DFT results

[PET-OMAD-S (machine-learned potential)] Sc3Y2N5 [R-3m]: V/N = 12.4 Å^3/atom
[DFT (PBEsol)] BC8 carbon, ε_biax = +2.4% in the (110) plane: V/N = 5.8 Å^3/atom [lab value: unstrained C (Fd-3m): volume 5.67 Å³/atom (313 K, diffraction)]
[DFT (PBE)] Ta3SbO10 [Pm]: V/N = 14.1 Å^3/atom
[DFT (r2SCAN)] zirconium orthogermanate [P4/mmm]: V/N = 10.1 Å^3/atom [lab value: ZrGeO4 (I41/a): volume 10.41 Å³/atom (diffraction)]
[PET-OMAD-S (machine-learned potential)] TaMo3N4 [C2/m]: V/N = 10.0 Å^3/atom
[PET-OMAD-S (machine-learned potential)] GeTi3O8 [Pmmm]: V/N = 10.1 Å^3/atom
[PBE+D3(BJ)] AlB3N3As [Pmm2]: V/N = 11.7 Å^3/atom
[MACE-MPA-0 (machine-learned potential)] Ga4CuRu [Pmmm], ε_biax = -0.75% in the (001) plane: V/N = 15.8 Å^3/atom
[DFT (r2SCAN)] manganese aluminum [Pm-3m] (remark: doubtful): V/N = 14.0 Å^3/atom
[DFT (PBE)] MnFePdNi5 [Amm2], +1.5% biaxial strain in the (001) plane: V/N = 12.0 Å^3/atom
[DFT (r2SCAN)] GaInAs2 [P3m1]: V/N = 25.6 Å^3/atom
[r²SCAN+rVV10] magnesium germanium nitride [P3m1]: V/N = 11.9 Å^3/atom
[DFT (PBE)] PdCo [P4/mmm], spin-paired calculation: V/N = 12.9 Å^3/atom
[Stillinger-Weber (force field)] Zn2HgSeTe2 [P3m1], ε_biax = +1.5% in the (10-10) plane: V/N = 28.7 Å^3/atom
[GFN1-xTB (tight binding)] columbium [Im-3m], under 2 GPa pressure: V/N = 18.7 Å^3/atom [lab value: Nb (Im-3m) at ambient pressure: volume 17.98 Å³/atom (diffraction)]
[PET-OMAD-S (machine-learned potential)] GaSe [P63/mmc], +2% biaxial strain in the (11-20) plane: V/N = 21.0 Å^3/atom [lab value: unstrained GaSe (P-6m2): volume 24.14 Å³/atom (diffraction)]